compound  space group  system  method  remark  result  lab value
TaTi₃  I4/mmm  -  EAM (force field)  -  bulk modulus 109 GPa  -
UAuAs2  P4/nmm  -  PBEsol+SOC  doubtful  density of states within about 0.2 eV of the Fermi level 1.541 states/eV per atom; largest spin moment on one atom 1.368 μB; largest orbital moment on one atom, in size 1.812 μB  -
tetragonal Zn₃P₂  -  +2.4% uniaxial strain along [001]  DFT-LDA  -  theoretical band gap 0.16 eV  unstrained Zn3P2 (P42/nmc): band gap = 1.5 eV
C18H8N4O2  C2/m  +2% uniaxial strain along [100], other dimensions held  HSE06+D3(BJ)  doubtful  electron effective mass 1.39 electron masses  -
ordered MnSe₀.₂Te₀.₈  I-4m2  -  HSE06 hybrid DFT  not the ground state  elastic constant C44 17.99 GPa; largest spin moment on one atom 4.710 μB; Poisson's ratio (Hill average) 0.361; longitudinal speed of sound in a polycrystal 3.646 km/s; transverse speed of sound in a polycrystal 1.702 km/s; elastic Debye temperature 180.4 K  -
C4H9NO2Se  P-1  at 6 GPa  r2SCAN+D3(BJ)  doubtful  electron effective mass 4.99 electron masses  -
ordered RbKCdSn₀.₅Si₀.₅  Amm2  -  HSE06 hybrid DFT  -  theoretical smallest direct gap 0.712 eV  -
ordered Li₀.₅Na₀.₅BiTi₂O₆  Amm2  -  mBEEF  -  theoretical band gap 3.07 eV  -
C₂Cl₄N₃P  Cmcm  +1% biaxial strain in the (001) plane, other dimensions held  SCAN+rVV10  -  hole mass (harmonic mean over directions) 2.300 m_e  -
ordered InAs₀.₃₇₅Sb₀.₆₂₅  R3m  -  MACE-MPA-0 (machine-learned potential)  -  volume 33.7 Å³ per atom  -
ordered Cd₀.₅Hg₀.₅BeS₂  I-42m  -  TPSS  -  hole mass (harmonic mean over directions) 0.400 m_e  -
Zr₂TiCo₂Si₃  Cmc2₁  -  HISS  -  density of states within about 0.4 eV of the Fermi level 0.432 states/eV per atom  -
BaCaPBr  R-3m  -  r2SCAN meta-GGA  -  shear modulus (Hill average) 11.89 GPa; Young's modulus (Hill average) 30.53 GPa; elastic constant C11 52.46 GPa; elastic constant C12 28.84 GPa; elastic constant C13 19.82 GPa  -
tetradymite-type Sb₂SeTe₂  -  +5.4% shear strain between [1-100] and [0001]  HSE06+D3  -  theoretical smallest direct gap 0.255 eV; energy relative to the unstrained cell 3.504 meV/atom; shear stress 0.555 GPa  unstrained Sb2SeTe2 (R-3m): band gap = 0.34 eV (296 K, optical transmission)
Pd₅Al  Pmmn  -  EAM (force field)  -  shear modulus (Hill average) 43.73 GPa; Young's modulus (Hill average) 120.3 GPa; Poisson's ratio (Hill average) 0.376; longitudinal speed of sound in a polycrystal 4.617 km/s; transverse speed of sound in a polycrystal 2.060 km/s; elastic Debye temperature 280.5 K  -
SnPt₂SSe₅  P3m1  -  LDA+SOC  -  density of states within about 0.2 eV of the Fermi level 0.150 states/eV per atom  -